Computed values

1. Pd2CuIn [I4/mmm]: DFT-HSE06 volume 15.4 Å³/atom
2. rock-salt titanium carbide, -0.75% uniaxial strain parallel to [001]: MEAM (force field) volume 10.7 Å³/atom [lab value: unstrained TiC (Fm-3m): volume = 10.13 Å³/atom (diffraction)]
3. GaInS2 [R3m]: DFT (LDA) volume 20.3 Å³/atom
4. yttrium pentaphosphide [P2_1/m], -1.6% uniaxial strain parallel to [010]: MACE-MPA-0 (machine-learned potential) volume 20.7 Å³/atom
5. TeSe2 [Fdd2]: PET-OMat-S (machine-learned potential) (remark: doubtful: it relaxed to a cell whose proportions differ from the given one's by over 8%) volume 30.5 Å³/atom
6. WMoS4 [P-6m2], -2% uniaxial strain along [11-20]: r2SCAN+rVV10 volume 17.8 Å³/atom
7. Pt2AgAu5 [I4/mmm], -3% uniaxial strain parallel to [110]: EAM (force field) volume 16.3 Å³/atom
8. K2Ag4BiAs [Pmm2]: optPBE-vdW volume 28.5 Å³/atom
9. Li3YAs2 [P-3m1]: LC-ωPBE volume 17.0 Å³/atom
10. Cd2Zr3O8 [C2/m]: PBE0 volume 14.2 Å³/atom
11. MgCd2S2Se [I-4m2]: PET-OMAD-S (machine-learned potential) volume 25.0 Å³/atom
12. MgInBr2Cl [P4/mmm]: WC volume 26.9 Å³/atom
13. CsNaIn2O2 [Cm]: DFT (LDA) volume 23.2 Å³/atom
14. HfZrMoTe6 [P3m1]: rev-vdW-DF2 volume 29.0 Å³/atom
15. La2Co4SiGe3 [Amm2]: SevenNet-l3i5 (machine-learned potential) volume 17.0 Å³/atom
16. CrMn2Ni [P4/mmm], +1.5% uniaxial strain along [100]: optPBE-vdW (remark: doubtful) volume 12.1 Å³/atom